DFT results

Within r2SCAN+U+rVV10, VI₃ in No. 193 (remark: the magnetic order is undecided) is found to have a magnetic moment of 0.00 μB per atom. Experimentally, VI3 (R-3) has a saturation moment per atom of 0.3 μB (magnetization). Within r2SCAN+U, Ca₂Cu₃Mn₃Tc₈O₂₄ in No. 47 (remark: the magnetic order is undecided) is found to have a largest atomic moment of 4.09 μB, a magnetisation of 0.11 T and a lead of parallel spins over the best other order of -183 meV per magnetic atom. P2O5 in C2 (gap: G0W0) was studied in G₀W₀@r2SCAN, where its calculated least direct gap by G0W0, before the exciton equals 9.15 eV. Mg7VO8 in Pmmm was studied in r2SCAN+U, where its calculated band gap equals 2.64 eV. Within r²SCAN, Fe₆WO₁₂ in No. 148 is found to have a density of 6.09 g/cm³, an energy above competing phases of 77 meV/atom and a cohesive energy of 5.43 eV/atom. Within r2SCAN+rVV10, SbAs in C2/m is found to have a volume of 27.4 Å³ per atom. Experimentally, SbAs (R-3m) has a volume of 25.35 Å³/atom (diffraction). Within r2SCAN+rVV10, Y₂MoO₅(O₂) in No. 14 is found to have a magnetic moment of 0.00 μB per atom. Within r2SCAN+DMFT at 600 K with a fixed double counting, paramagnetic, Mn3PdP4 in P21/m (double counting: fixed, bands: r2scan, kelvin: 600) is found to have a paramagnet's gap by DMFT of 0.0 eV, a paramagnet's largest lasting local moment along one axis by DMFT of 0.90 μB and a largest instantaneous local moment along one axis by DMFT of 2.08 μB. Within r²SCAN, Zn3GeO5 in P2 is found to have a magnetic moment of 0.00 μB per atom. Within r2SCAN, harmonic, hexagonal La2O3 in P-3m1 is found to have a lowest optical phonon at Γ (negative if imaginary) by r2SCAN of 102 cm⁻¹, a highest phonon at Γ without the LO shift by r2SCAN of 441 cm⁻¹, a lowest phonon among the waves that double the cell (negative if imaginary) by r2SCAN of 62 cm⁻¹, a most imaginary phonon (negative, or 0 if there is none) by r2SCAN of 0 cm⁻¹, a top of the phonon spectrum by r2SCAN of 558 cm⁻¹ and a mean phonon frequency by r2SCAN of 253 cm⁻¹. In the lab, it shows a highest zone-centre phonon of 408 cm⁻¹ (single crystal, Raman spectroscopy). Within r²SCAN, Fe₂ZrO₄ in No. 82 is found to have a largest atomic moment of 3.32 μB, a magnetisation of 0.00 T and a lead of parallel spins over the best other order of -30 meV per magnetic atom. MgCd₂IrO₆ in No. 14 was studied in HSE, where its calculated least direct gap equals 1.25 eV, its density equals 7.89 g/cm³ and its energy above competing phases equals 32 meV/atom. Ni₂PdSnO₅ in No. 4 was studied in r2SCAN+U+rVV10, where its formation energy equals -1.16 eV per atom. Within RPBE, HfMnZn₂ in No. 11 (compare: mixture) is found to have a volume in RPBE of 15.83 Å³ per atom, a formation energy in RPBE of -0.168 eV per atom and a largest moment on an atom in RPBE of 2.04 μB. Co2RuSb4 in P21/c was studied in r2SCAN+rVV10, where its magnetic moment equals 0.00 μB per atom. rhombohedral Al₄C₃ was studied in diffusion Monte Carlo on cohesion (with LDA's fixed nodes), where its cohesive energy by diffusion Monte Carlo equals 5.50 eV per atom. ScNb2Pd in P4mm was studied in r²SCAN, where its volume equals 18.3 Å³ per atom. Within r²SCAN, the (010) surface plane of Mn₂Co₃Al in No. 65 is found to have a surface energy of 2.12 J/m². Pd11Ag3Si6 in Pmc21 (no spin) was studied in r²SCAN, where its formation energy equals -0.54 eV per atom. Within HSE, Sr₁₅Ti₆Tc₄O₃₅ in No. 71 is found to have a calculated band gap of 2.39 eV. Bi₂PtO₆ in No. 19 was studied in r2SCAN+rVV10, where its calculated band gap equals 0.00 eV. Ca2C in P42/mnm was studied in r2SCAN+rVV10, where its shear modulus equals 27 GPa and its Young's modulus equals 68 GPa. Ba₄FeNbO₈ in No. 14 was studied in r2SCAN+U, where its shear modulus equals 37 GPa and its Young's modulus equals 95 GPa. Within GGA-PBEsol, LiMg₂Ti₄VN₈ in No. 115 is found to have a density of 4.64 g/cm³, an energy above competing phases of 80 meV/atom and a states at Fermi level of 0.26 per eV per atom.